{"compound": "TiTa5W6", "space_group": "Immm, No. 71", "method": "r2SCAN", "lattice constant a [Å]": 4.553, "lattice constant b [Å]": 6.432, "lattice constant c [Å]": 13.65, "density [g/cm³]": 17.08, "mean distance to the nearest neighbour [Å]": 2.778, "shortest distance between two atoms [Å]": 2.767}
{"compound": "WRhNi6", "space_group": "I4/mmm", "system": "(100) surface, 9.1 Å film", "method": "HSE06", "density of states within about 0.2 eV of the Fermi level [states/eV per atom]": 0.326, "spin polarisation near the Fermi level [%]": 8.10, "largest spin moment on one atom [μB]": 1.065}
{"compound": "Pt2Pd8Bi", "space_group": "C2/m, No. 12", "method": "PBEsol", "lowest optical phonon at the zone centre (negative if imaginary) [cm⁻¹]": 81.94}
{"compound": "PtPd3Ga4", "space_group": "R3, No. 146", "system": "In_{Ga} (next to 6 Ga, 6 Pd and 1 Pt), sublattice concentration 1/16", "method": "WC", "remark": "doubtful: it includes the strain energy of another functional's geometry", "substitution energy [eV]": 0.57}
{"compound": "AuSe6Br2", "space_group": "P-1, No. 2", "system": "neutral Se_{Br}, vs. pure elements, 27 atoms/cell", "method": "LDA", "remark": "doubtful: it includes the strain energy of another functional's geometry", "formation energy [eV]": 1.25}
{"compound": "Sr2NbN3", "space_group": "C2/c", "system": "(001) surface, 18.7 Å film", "method": "sX-LDA", "calculated band gap [eV]": 2.44}
{"compound": "ScCuZrSe4", "space_group": "Imma", "system": "Ti substituting for Sc, 1 in 4", "method": "WC", "remark": "doubtful", "net spin moment of the cell [μB]": 0.453, "largest spin moment on one atom [μB]": 0.261}
{"compound": "RbSnInCl6", "space_group": "P312, No. 149", "system": "(11-20) face, 10.6 Å thick film", "method": "HISS", "ionization potential [eV]": 7.71}
{"compound": "InGa5P6", "space_group": "Pmm2, No. 25", "method": "PET-MAD-S 1.6 (machine-learned potential)", "bulk modulus [GPa]": 76}
{"compound": "Ti3Nb2C2N3", "space_group": "I4/mmm", "method": "PET-OMAD-S (machine-learned potential)", "volume [Å³ per atom]": 10.1}
{"compound": "MgCd4S3Te2", "space_group": "I-4m2, No. 119", "system": "(100) face, 8.6 Å thick film", "method": "AM05", "ionization potential [eV]": 5.41}
{"compound": "Rh4CoGa5", "space_group": "P4/mmm, No. 123", "method": "PET-OMat-S (machine-learned potential)", "formation energy [eV per atom]": -0.58}
{"compound": "HgMg2ZnTe4", "space_group": "Pmm2, No. 25", "method": "WC", "mean electron effective mass [electron masses]": 0.10}
{"compound": "Ga4AlPSb4", "space_group": "Imm2, No. 44", "method": "PET-OMAD-S (machine-learned potential)", "remark": "without LO-TO splitting", "highest zone-center phonon frequency [cm⁻¹]": 366}
{"compound": "CoPd2PtNi8B4", "space_group": "Cm", "method": "HSE06", "remark": "doubtful: it includes the strain energy of another functional's geometry", "formation energy [eV per atom]": -0.21}
{"compound": "copper silver sulfide (AgCuS)", "space_group": "Pnma, No. 62", "method": "HSE06", "remark": "doubtful", "volume [Å³ per atom]": 19.2, "experiment": "AgCuS (Pmc21): volume = 17.63 Å³/atom (120 K, diffraction)"}
{"compound": "BaAlBO3F2", "space_group": "P-62c, No. 190", "system": "Cd_{Al}, sublattice concentration 1/6", "method": "HSE06", "calculated widest gap near the Fermi level [eV]": 6.265, "calculated gap between filled and empty levels [eV]": 0.000, "net spin moment of the cell [μB]": 1, "largest spin moment on one atom [μB]": 0.204, "experiment": "undoped BaAlBO3F2 (P-62c): optical gap = 7.52 eV (UV absorption edge)"}
{"compound": "Pb2HgF6", "space_group": "Immm, No. 71", "system": "(110) face, 10.0 Å thick film", "method": "HSE06", "surface energy [J/m²]": 0.15}
{"compound": "VIr2", "space_group": "I41/amd, No. 141", "method": "PBEsol", "lowest optical phonon at the zone centre (negative if imaginary) [cm⁻¹]": 63.75}
{"compound": "In5As2Sb3", "space_group": "Cm", "method": "PBEsol", "remark": "without LO-TO splitting", "highest zone-center phonon frequency [cm⁻¹]": 208}
{"compound": "Ag4CoIr3Te8", "space_group": "R-3m", "method": "r2SCAN", "remark": "doubtful: the cell and its end members may not have kept one structure", "energy of mixing from AgIrTe2 and AgCoTe2 in the R-3m structure [meV/atom]": 6.819}
{"compound": "InSeO3F", "space_group": "P21/m", "system": "(100) surface, 8.4 Å film", "method": "HSE03", "calculated band gap [eV]": 3.88}
{"compound": "Au5Cu3Sn8", "space_group": "P3m1, No. 156", "system": "Al_{Sn} (site 6 of 8), sublattice concentration 1/24", "method": "rev-vdW-DF2", "density of states within about 0.4 eV of the Fermi level [states/eV per atom]": 0.343}
{"compound": "ZrCoGe", "space_group": "Pnma", "system": "(010) surface, 7.8 Å film", "method": "r2SCAN", "density of states within about 0.2 eV of the Fermi level [states/eV per atom]": 0.778}